Simulation summary

r2SCAN0 run on filled skutterudite Fe4CeP12 finished: spin moment at the Ce site = 0.95 Bohr magnetons
LDA run on WCeO4Cl [Pc, No. 7] finished: spin moment at the Ce site = 0.64 Bohr magnetons
vdW-DF-cx run on hexagonal Ce2O3 finished: spin moment at the Ce site = 0.80 Bohr magnetons
revPBE run on MoCeO4Cl [Pc, No. 7] finished: spin moment at the Ce site = 0.90 Bohr magnetons, spin moment at the Mo site = 0.03 Bohr magnetons
RPBE run on CeOs4P12 [Im-3] finished: spin moment at the Ce site = 0.00 Bohr magnetons
BEEF-vdW run on PtCe [Cmcm, No. 63] finished: spin moment at the Ce site = 0.00 Bohr magnetons
HSE06+D3 run on Al3Ni2Ce [P6/mmm, No. 191] finished: spin moment at the Ce site = 0.96 Bohr magnetons
HSEsol run on C15 Pt2Ce finished: spin moment at the Ce site = 1.00 Bohr magnetons
PBE run on CeS [Fm-3m, No. 225] finished: spin moment at the Ce site = 0.00 Bohr magnetons; vs lab value: ordered moment 0.57 μB (cubic, for Ce, 4.2 K)
rev-vdW-DF2 run on tetragonal CeC2 finished: spin moment at the Ce site = 0.00 Bohr magnetons; vs lab value: ordered moment 1.74 μB (for Ce, at 5 K, by neutron diffraction, on a powder)
PBE+D3 run on Ce3Al [P63/mmc] finished: spin moment at the Ce site = 0.00 Bohr magnetons
RPBE run on monazite CePO4 finished: spin moment at the Ce site = 0.95 Bohr magnetons
optB88-vdW run on tetragonal VCeO4 [I41/amd, No. 141] finished: spin moment at the Ce site = 0.75 Bohr magnetons
r2SCAN+rVV10 run on CeRhIn5 [P4/mmm] finished: spin moment at the Ce site = 0.94 Bohr magnetons; vs lab value: ordered moment 0.8 μB (for Ce, approximate value)
rev-vdW-DF2 run on Bi4Pd3Ce3 [I-43d, No. 220] finished: spin moment at the Ce site = 0.00 Bohr magnetons
r2SCAN0 run on Ru4CeSb12 [Im-3, No. 204] finished: spin moment at the Ce site = 1.04 Bohr magnetons
BLYP run on NaCl-type CeN finished: spin moment at the Ce site = 0.48 Bohr magnetons
HSE06 run on CeCu2Si2 [I4/mmm] finished: spin moment at the Ce site = 0.97 Bohr magnetons; vs lab value: ordered moment 0.1 μB (ThCr2Si2 type, for Ce, incommensurate spin-density-wave order, neutron diffraction)
vdW-DF3-opt2 run on Ru4CeP12 [Im-3, No. 204] finished: spin moment at the Ce site = 0.00 Bohr magnetons
vdW-DF3-opt2 run on In3Ce [Pm-3m, No. 221] finished: spin moment at the Ce site = 0.80 Bohr magnetons; vs lab value: ordered moment 0.65 μB (AuCu3 type, for Ce)
PBE+D3 run on CeB4 [P4/mbm, No. 127] finished: spin moment at the Ce site = 0.00 Bohr magnetons